Computed values

Within r2SCAN, B3P2Sb [P3m1] (remark: without LO-TO splitting) is found to have a highest optical phonon frequency at Γ of 806 cm-1.

Cu2CdSnSe3Te [Cm] (-1.5% biaxial strain in the (010) plane) was studied in PBEsol, where its V/N equals 24.9 Å^3/atom.

Within MGGAC, CaLaPdZn2 [Imm2] (-1.2% biaxial strain in the (100) plane) is found to have a DOS within ~0.2 eV of EF of 0.674 states/eV per atom.

Within r2SCAN, Ti2InC [P63/mmc] (+1.2% biaxial strain in the (10-10) plane) is found to have a lattice parameter c of 14.31 angstrom, a ρ of 6.040 g/cm³, an average distance from each atom to its closest neighbor of 2.352 angstrom, a minimum first-shell distance around In of 3.056 angstrom, a maximum first-shell In–neighbour separation r_max of 3.169 angstrom and a strain component in the direction normal to (10-10) of -0.483 %. Experiment gives unstrained Ti2InC (P63/mmc) a = 3.134, c = 14.077 Å (polycrystal, X-ray diffraction) and a density of 6.2 g/cm³ (theoretical density from lattice parameters).